KZr3O2N2 (R3m)
functional: DFT-r2SCAN
volume per atom: 13.3 Å^3/atom

Mg2IrSi (R3m)
functional: optB86b-vdW
volume per atom: 17.0 Å^3/atom

Ti3W2C4N (R-3m, no. 166)
functional: DFT-r2SCAN
volume per atom: 10.0 Å^3/atom

CuO (P-1)
functional: r²SCAN+U+rVV10
volume per atom: 10.2 Å^3/atom
experiment: CuO (C2/c): volume 10.13 Å³/atom (diffraction)

Hf19Os25Ga11 (I4, no. 79)
functional: DFT-r2SCAN
volume per atom: 16.1 Å^3/atom

Mn5FeCr6N12 (P4/mmm, no. 123)
functional: DFT-r2SCAN
volume per atom: 9.0 Å^3/atom

Li3Ti3Ta5Ir8Si8 (R3m)
functional: DFT-r2SCAN
volume per atom: 15.5 Å^3/atom

Y8Ir3Pd21 (Fm-3m, no. 225)
functional: DFT-r2SCAN
volume per atom: 17.1 Å^3/atom

InGaTeSe (P63mc)
functional: r²SCAN+rVV10
volume per atom: 29.8 Å^3/atom

ThAu2InAl (Pnma, no. 62)
functional: DFT-r2SCAN
volume per atom: 22.0 Å^3/atom

Sc17TaMo2TcO36 (P1, no. 1)
functional: DFT-r2SCAN
volume per atom: 11.3 Å^3/atom

HfSiSe (hafnium silicon selenide) (I4/mmm, no. 139)
functional: r²SCAN+rVV10
volume per atom: 19.2 Å^3/atom
experiment: HfSiSe (P4/nmm): volume 18.27 Å³/atom (diffraction)

KIr4Al3As (P4/nmm, no. 129)
functional: r²SCAN+rVV10
volume per atom: 16.5 Å^3/atom

LiCu3Cd6Ga4S14 (C2)
functional: DFT-r2SCAN
volume per atom: 21.6 Å^3/atom

Ru7Cu (P-3m1, no. 164)
functional: DFT-r2SCAN
volume per atom: 13.3 Å^3/atom

Sr2Mg12Mn4Rh9Pd8 (R3m, no. 160)
functional: r²SCAN+rVV10
volume per atom: 16.3 Å^3/atom

Ba3Pd2 (P6_3/mmc, no. 194)
functional: DFT-r2SCAN
volume per atom: 36.0 Å^3/atom

ZnSnP2 (zinc tin phosphide) (P-4m2, no. 115)
functional: DFT-r2SCAN
volume per atom: 22.6 Å^3/atom

La2Mn3RhP4 (P-4m2, no. 115)
functional: DFT-r2SCAN
volume per atom: 18.3 Å^3/atom

PbCd15Ga16O16N16 (P1)
functional: DFT-HSE06
volume per atom: 13.5 Å^3/atom

Ca2RuCl6 (C2/m, no. 12)
functional: r²SCAN+rVV10
volume per atom: 24.4 Å^3/atom

UMo26 (Im-3m)
functional: DFT-r2SCAN
volume per atom: 15.8 Å^3/atom

Mg25SnSe27 (Cm)
functional: r²SCAN+rVV10
volume per atom: 26.4 Å^3/atom

MgAl2O4 (I41/amd)
functional: DFT-r2SCAN
volume per atom: 9.3 Å^3/atom
experiment: MgAl2O4 (Fd-3m): volume 9.87 Å³/atom (diffraction)

La4Ni2ThTe8 (I-4, no. 82)
functional: r²SCAN+rVV10
volume per atom: 29.9 Å^3/atom

KZr4N5 (R-3m, no. 166)
functional: r²SCAN+rVV10
volume per atom: 13.2 Å^3/atom

(COS)(CO2)7 (P1, no. 1)
functional: r²SCAN+rVV10
volume per atom: 14.7 Å^3/atom

Mg2ScO2(BO3) (P2/m, no. 10)
functional: DFT-r2SCAN
volume per atom: 10.0 Å^3/atom

ReAlSi (Cmcm, no. 63)
functional: DFT-r2SCAN
volume per atom: 13.4 Å^3/atom

Li2In (P-3m1, no. 164)
functional: DFT-r2SCAN
volume per atom: 18.8 Å^3/atom

Th2Pd6Ge (Fm-3m, no. 225)
functional: DFT-r2SCAN
volume per atom: 19.1 Å^3/atom

Cu(HSO4)2 (copper(II) hydrogen sulfate) (P2_1/c, no. 14)
functional: r²SCAN+U+rVV10
volume per atom: 11.0 Å^3/atom